First-principles data

* ReSSe (space group P-3m1): rev-vdW-DF2 lowest zone-centre optic mode frequency (negative when imaginary) 20.17 cm^-1
* tetragonal Ruddlesden-Popper Sr3Hf2O7 (space group I4/mmm), +1% uniaxial strain along [110]: GGA-PBEsol average electron effective mass 0.49 m_e
* LaGa2 (space group No. 191), on the lattice of LaCu2: PW91 mean density of states in a window of roughly ±0.2 eV centred on EF 0.617 states/eV per atom, Fermi-surface average of vF 4.397 10⁵ m/s
* AgLiBeS2 (space group No. 119): GGA-PBEsol lattice parameter along the a axis 3.560 angstrom, c lattice constant 11.79 angstrom, density 4.177 g/cm^3, mean nearest-neighbour distance 2.365 angstrom
* Cs2AgInI6 (space group No. 123): PET-OMAD-S (machine-learned potential) (remark: without LO-TO splitting) top zone-centre optical mode 157 cm^-1
* BN (boron nitride) (space group No. 216): HSE calculated band gap Eg 5.79 eV [expt.: band gap = 6.4 eV (zincblende, 300 K)]
* wurtzite Si0.5Ge0.5 (space group No. 186): GFN1-xTB (tight binding) calculated minimum direct energy gap 1.048 eV
* dhcp cobalt: r²SCAN lowest zone-centre optic mode frequency (negative when imaginary) 101.0 cm^-1
* ordered WS1.5Se0.5, isolated sheet: GGA-PBEsol (remark: doubtful) CBM depth below vacuum 3.53 eV
* PtNi3Si4 (space group No. 6), -1.5% biaxial strain in the (001) plane: GGA-PBEsol mean density of states in a window of roughly ±0.2 eV centred on EF 0.288 states/eV per atom, total energy per atom referenced to zero strain 5.962 meV atom⁻¹, average in-plane stress (σxx + σyy)/2 (tensile > 0) -5.002 GPa
* ordered AlP0.5Sb0.5 (space group No. 160), at 2 GPa: r²SCAN lattice parameter along the a axis 4.074 angstrom, c lattice constant 20.09 angstrom, density 3.564 g/cm^3, mean nearest-neighbour distance 2.432 angstrom, shortest Sb–neighbor distance in the first coordination shell 2.570 angstrom, longest Sb–neighbour distance in the first coordination sphere 2.633 angstrom
* MgGeZn4O6 (space group No. 156): MACE-MPA-0 (machine-learned potential) volume per atom 13.1 Å³/atom
* AuCuHg2Si2 (space group No. 22), at 5 GPa: GGA-PBEsol longest Au–neighbour distance in the first coordination sphere 2.787 angstrom, volumetric strain -4.193 %
* Ga2AlSbAs2 (space group No. 8), -2% biaxial strain in the (001) plane: SCAN average electron effective mass 0.06 m_e
* CuBaGaF6 (space group No. 149): PET-MAD-S 1.6 (machine-learned potential) lowest zone-centre optic mode frequency (negative when imaginary) -35.18 cm^-1
* Ru2Co2Cu3Al7 (space group No. 99): PET-OMat-S (machine-learned potential) volume per atom 12.9 Å³/atom
* ordered GeZr0.5Hf0.5O3 (space group No. 38): MACE-MPA-0 (machine-learned potential) volume per atom 14.5 Å³/atom
* CuAl2-type CrSb2 (space group I4/mcm), spins alternating (001) planes: revTPSS (remark: doubtful: it includes the strain energy of another functional's geometry) energy relative to the FM-initialized state 217.8 meV per Cr atom
* TiAl (titanium aluminide) (space group No. 187): EAM (force field) lowest zone-centre optic mode frequency (negative when imaginary) 183.3 cm^-1
* MoS2 (molybdenum disulfide), isolated sheet, -2% uniaxial strain along a shortest lattice vector: PET-OMAD-S (machine-learned potential) lowest zone-centre optic mode frequency (negative when imaginary) 266.2 cm^-1
* HfSnPtSe6 (space group No. 156), -1% uniaxial strain along [1-100]: SevenNet-0+D3(BJ) (machine-learned potential) volume per atom 23.4 Å³/atom
* C14 Laves phase TiFe2: rVV10 (remark: doubtful: it includes the strain energy of another functional's geometry) ΔHf -0.26 eV atom⁻¹ [expt.: formation enthalpy = -81.6 kJ/mol (at 298 K, by solution calorimetry)]
* TlI (thallium iodide), isolated sheet: GGA-PBE lowest zone-centre optic mode frequency (negative when imaginary) 18.45 cm^-1
* MnFeCo3Ni3 (space group P-4m2): r²SCAN+rVV10 magnetic moment 1.75 μB/atom